Crystal	Space group	System	Functional	Remark	Result	measured
CrSb2	Pnn2, orthorhombic	-3.6% strain along [010], no Poisson relaxation	GGA-PBEsol	-	density of states within about 0.4 eV of the Fermi level 0.378 states/eV per atom; largest spin moment on one atom 2.359 μB; energy relative to the unstrained cell 16.46 meV/atom; uniaxial stress, positive in tension -6.884 GPa	unstrained CrSb2 (marcasite/loellingite type, Pnnm): ordered moment = 1.94 μB (for Cr, 4 K, neutron diffraction)
ScAl3O6	R3, rhombohedral	[0001] axis strained uniaxially by +3.6%	GGA-PBEsol	-	lattice constant a 4.885 Å; lattice constant c 13.70 Å; density 3.905 g/cm³; mean distance to the nearest neighbour 1.894 Å; shortest distance from Al to its first shell of neighbours 1.869 Å; longest distance from Al to its first shell of neighbours 2.041 Å	-
In4Te	P-421c, tetragonal	-	GGA-PBEsol	-	density of states within about 0.2 eV of the Fermi level 0.516 states/eV per atom	-
GaAlO3	R-3, rhombohedral	[0001] axis strained uniaxially by +1.2%	LDA	-	mean electron mass 0.31 m_e	-
ZnSnO3	R32, rhombohedral	-2.4% (0001) biaxial strain	LDA	-	mean electron mass 0.17 m_e	-
NaPb	Pm-3m, cubic	-	r²SCAN	-	calculated band gap 0.00 eV	-
face-centered tetragonal In	-	-	GGA-PBEsol	doubtful: the k-mesh, or the interpolation on it, may be too coarse	mean distance to the nearest neighbour 3.251 Å; lattice constant a 3.469 Å; lattice constant c 4.267 Å; mean distance from the In site to its 10 nearest neighbours 3.294 Å	a = 4.598 Å (tetragonal, 298 K, face-centred cell)
LaLuAl2O6	P-3m1	-	revPBE	-	calculated band gap 3.28 eV	-
In2Te3	-	2D sheet, biaxially strained in plane by -2%	GGA-PBEsol	-	mean distance to the nearest neighbour 2.887 Å; height between the outermost atoms 7.123 Å; shortest distance from Te to its first shell of neighbours 2.838 Å; longest distance from Te to its first shell of neighbours 3.084 Å	-
GeSi2	P-3m1, trigonal	[1-100] axis strained uniaxially by -1.2%	GFN1-xTB (tight binding)	-	volume 22.6 Å³/atom	-
PbGe5	C2/m, monoclinic	[100] axis strained uniaxially by +3%	GGA-PBE	-	density of states within about 0.4 eV of the Fermi level 0.231 states/eV per atom; uniaxial stress, positive in tension 2.031 GPa	-
ZrWS8	P422, tetragonal	-	GGA-PBE	-	density of states within about 0.2 eV of the Fermi level 0.278 states/eV per atom	-
BaCaTi2O6	Fm-3m, cubic	-	MACE-MPA-0+D3(BJ) (machine-learned potential)	-	bulk modulus 186 GPa	-
TlGaPAs	R3m	-	GGA-PBE	doubtful: it includes the strain energy of another functional's geometry	energy of formation -0.08 eV/atom	-
Mn6IrPt	P-6m2, hexagonal	+1% (0001) biaxial strain	PET-OMat-S (machine-learned potential)	-	volume 11.9 Å³/atom	-
ZrMn4Al8	I4/mmm	at 2 GPa	GGA-PBEsol	-	volume 13.7 Å³/atom	-
HfZrTi2N4	Pmmm	+0.8% biaxial strain in the (010) plane	GGA-PBEsol	-	lowest optical phonon at the zone centre (negative if imaginary) 100.1 cm⁻¹	-
RhRuAl2	P4/mmm	-	PET-OMat-S (machine-learned potential)	-	elastic constant C44 114.7 GPa; Poisson's ratio (Hill average) 0.261; longitudinal speed of sound in a polycrystal 6.567 km/s; transverse speed of sound in a polycrystal 3.735 km/s; elastic Debye temperature 519.3 K	-
In3GaSe4	P3m1, trigonal	-1% (10-10) biaxial strain	MACE-MPA-0+D3(BJ) (machine-learned potential)	-	energy relative to the unstrained cell 1.028 meV/atom; mean in-plane stress, positive in tension -0.588 GPa	-
InBe4Au3	R3, rhombohedral	-	MACE-MPA-0 (machine-learned potential)	without LO-TO splitting	top optical phonon 364 cm-1	-
Mg5In	P-62m	-	revPBE+D3(BJ)+SOC	doubtful	density of states within about 0.2 eV of the Fermi level 0.455 states/eV per atom	-
Ag2MgHgAs2S6	P1, triclinic	[100] axis strained uniaxially by +1.5%	r²SCAN	-	lattice constant a 6.654 Å; lattice constant b 6.565 Å; lattice constant c 7.731 Å; density 4.846 g/cm³; mean distance to the nearest neighbour 2.351 Å; shortest distance from S to its first shell of neighbours 2.238 Å	-
MnFe2Pd3Ni6	Pm, monoclinic	[001] axis strained uniaxially by +0.75%	MACE-MPA-0 (machine-learned potential)	-	energy relative to the unstrained cell 0.414 meV/atom; uniaxial stress, positive in tension 1.400 GPa	-
GaP	-	2D sheet	GGA-PBEsol	-	electron affinity 4.21 eV	-
ScGaAl2O6	R3, rhombohedral	[0001] axis strained uniaxially by +1%	MACE-MPA-0 (machine-learned potential)	-	volume 9.8 Å³/atom	-
gamma-AlH3	-	[100] axis strained uniaxially by +2%	RPBE	-	energy relative to the unstrained cell 0.533 meV/atom; uniaxial stress, positive in tension 1.512 GPa	-
EuMg2Bi2	P-3m1, trigonal	+1.6% (0001) biaxial strain	r²SCAN	-	net moment 1.40 μB/atom	unstrained EuMg2Bi2 (trigonal CaAl2Si2-type, P-3m1): saturation moment per atom = 1.36 μB (single crystal, 2 K, SQUID magnetometry)
Pb2GeSi5	Cm, monoclinic	[010] axis strained uniaxially by -1%	r²SCAN	-	longest distance from Si to its first shell of neighbours 2.615 Å; mean transverse strain 0.237 %	-
antiperovskite Sc3InC	Pm-3m	-	MACE-MPA-0 (machine-learned potential)	-	longitudinal speed of sound in a polycrystal 6.726 km/s; transverse speed of sound in a polycrystal 4.222 km/s; elastic Debye temperature 521.2 K	-
CsKSn2Cl6	P4/mmm, tetragonal	-	HSE06@PBE	-	calculated smallest direct gap 1.067 eV	-
Sn3GeSe4	-	2D sheet	r²SCAN	doubtful	ionization energy 4.75 eV	-
PbZnSe2	R-3m, rhombohedral	at a pressure of 1 GPa	GGA-PBEsol	-	volume 22.6 Å³/atom	-